Formula	Space group	System	Theory	Remark	Result	measured
trigonal CoNiAs$_{2}$	P$\bar{3}$m1, no. 164	-	PET-MAD-S 1.6 (machine-learned potential)	-	lowest optical phonon at the zone centre (negative if imaginary) 124.2 cm⁻¹	-
tetragonal Rb$_{3}$MnF$_{5}$	P4/mbm, no. 127	-	PBE+U	-	net moment 0.56 μB/atom	-
trigonal Co$_{3}$PdNi$_{2}$	P3m1, no. 156	-	MACE-MPA-0 (machine-learned potential)	-	energy of formation 0.07 eV/atom	-
monoclinic ScSbTe$_{3}$	C2/m, no. 12	-	PBE+D3(BJ)	-	mean distance from the Sc site to its 5 nearest neighbours 2.968 Å	-
cubic Mn (manganese)	Im$\bar{3}$m, no. 229	6 GPa	PBEsol	-	density of states within about 0.2 eV of the Fermi level 1.963 states/eV per atom; spin polarisation near the Fermi level 32.19 %	-
Hf2MoCN2	P-3m1	-	r2SCAN	-	density 12.05 g/cm³; mean distance to the nearest neighbour 2.234 Å; lattice constant a 3.196 Å; lattice constant c 7.681 Å; mean distance from the Mo site to its 6 nearest neighbours 2.234 Å	-
tetragonal Cs$_{2}$NaLaCl$_{6}$ (cesium sodium lanthanum chloride)	P4/mmm, no. 123	8 GPa	PBEsol	doubtful	hole mass (harmonic mean over directions) 3.342 m_e	-
HfSeTe	P-6m2	-1.5% biaxial strain in the (0001) plane	rev-vdW-DF2	-	volume 26.8 Å³/atom	-
orthorhombic ZrW$_{2}$TiSi$_{4}$	Pmm2, no. 25	-	PET-OMat-S (machine-learned potential)	-	shear modulus (Hill average) 48.89 GPa; Young's modulus (Hill average) 132.8 GPa; Poisson's ratio (Hill average) 0.358; longitudinal speed of sound in a polycrystal 5.220 km/s; transverse speed of sound in a polycrystal 2.451 km/s; elastic Debye temperature 327.4 K	-
rhombohedral Co$_{6}$Cu	R$\bar{3}$m, no. 166	+2% (0001) biaxial strain	PBEsol	-	net moment 1.38 μB/atom	-
Ba3SrO4	Pm-3m	+0.75% shear strain between [110] and [001]	r2SCAN	-	energy relative to the unstrained cell 0.136 meV/atom; shear stress 0.285 GPa	-
CuAu-ordered GaAlAs$_{2}$	P$\bar{4}$m2, no. 115	-	PBEsol	-	energy relative to the R3m order 0.805 meV/atom	-
GeHfO4	P-6m2	-	r2SCAN	-	lattice constant a 5.994 Å; lattice constant c 9.701 Å; density 3.468 g/cm³; mean distance to the nearest neighbour 1.779 Å	-
tetragonal Sc$_{3}$In$_{2}$N$_{5}$	I4/mmm, no. 139	+2.25% [001] uniaxial strain, lateral dimensions fixed	PBE	-	mean electron mass 0.31 m_e	-
β-Fe$_{2}$PO$_{5}$	I4$_{1}$/amd, no. 141	2.5 GPa	LDA	-	net moment 0.00 μB/atom	-
monoclinic TaMo$_{7}$	C2/m, no. 12	16 GPa	r2SCAN	-	volume 15.1 Å³/atom	-
zinc blende tantalum carbide	-	-	r2SCAN	-	density of states within about 0.2 eV of the Fermi level 0.322 states/eV per atom; mean Fermi velocity 7.553 10⁵ m/s; energy relative to the rocksalt structure 464.3 meV/atom	-
CdZnS2	P3m1	-2.4% uniaxial strain along [1-100]	PBEsol	-	volume 21.6 Å³/atom	-
trigonal SrNbPS$_{6}$	P312, no. 149	-	r2SCAN	doubtful: it includes the strain energy of another functional's geometry	energy of formation -0.91 eV/atom	-
TlSe-type thallium indium ditelluride	-	-	r2SCAN	-	volume 34.1 Å³/atom	volume 32.28 Å³/atom (diffraction)
orthorhombic Ag$_{2}$CuSn	Pmm2, no. 25	-1% strain applied along the [010] axis	PBEsol	-	lattice constant a 4.628 Å; lattice constant b 5.796 Å; lattice constant c 4.999 Å; density 9.855 g/cm³; mean distance to the nearest neighbour 2.821 Å; shortest distance from Cu to its first shell of neighbours 2.827 Å	-
monoclinic FeAlN$_{2}$O$_{8}$	C2, no. 5	-	SCAN	-	net moment 0.42 μB/atom	-
tetragonal BTiN$_{2}$Cl	I$\bar{4}$m2, no. 119	-	r2SCAN	-	hole mass (harmonic mean over directions) 0.839 m_e	-
Ge2Sn	P-3m1	-	LDA	-	density of states within about 0.2 eV of the Fermi level 0.067 states/eV per atom	-
tetragonal FeCoPt$_{6}$	P4mm, no. 99	-	SevenNet-l3i5 (machine-learned potential)	-	elastic Debye temperature 300.0 K	-
cubic LaAlO3	Pm-3m	+1.6% biaxial strain in the (001) plane, other dimensions held	PBEsol	-	mean electron mass 0.53 m_e	-
rhombohedral Ti$_{2}$Ru$_{4}$PtAl$_{3}$	R3m, no. 160	+3% strain applied along the [0001] axis	r2SCAN+rVV10	-	density of states within about 0.2 eV of the Fermi level 0.333 states/eV per atom; energy relative to the unstrained cell 10.68 meV/atom; uniaxial stress, positive in tension 8.162 GPa	-
tetragonal HfO$_{2}$ (hafnium oxide)	P4$_{2}$/nmc, no. 137	-1.6% strain applied along the [100] axis	PBEsol	-	lowest optical phonon at the zone centre (negative if imaginary) 12.23 cm⁻¹; mean electronic relative permittivity 5.178; long-wavelength refractive index (mean over directions) 2.276	unstrained HfO2 (phase not stated): electronic permittivity 4 (from refractive index squared), refractive index 1.95 (infrared)
rock salt yttrium bismuthide	Fm$\bar{3}$m, no. 225	-	r2SCAN	-	density of states within about 0.2 eV of the Fermi level 0.114 states/eV per atom	-
ilmenite-type MnNiO$_{3}$	-	-	PBE	not the ground state	volume 9.7 Å³/atom	-
Na5Cl3I2	C2/m	-1% biaxial strain in the (001) plane	HSE06@PBE	-	theoretical smallest direct gap 4.410 eV	-
rhombohedral La$_{2}$NP	R$\bar{3}$m, no. 166	-0.5% (0001) biaxial strain	PBE	-	strain normal to the (0001) plane 0.385 %	-